Computed values

Formula  Space group  expt.  Theory  Remark  Top optical phonon [cm⁻¹]
cubic TiS2  Fd-3m  -  DFT-PBEsol  without LO-TO splitting  379
Ti2CSi MAX phase  -  -  PET-MAD-S 1.6 (machine-learned potential)  without LO-TO splitting  590
manganese aluminum silicide (Mn4Al3Si)  No. 123  -  DFT-PBEsol  without LO-TO splitting  361
chalcopyrite CuGaS2  I-42d  highest zone-centre phonon = 372 cm⁻¹ (chalcopyrite, Raman spectroscopy)  DFT-PBEsol  without LO-TO splitting  356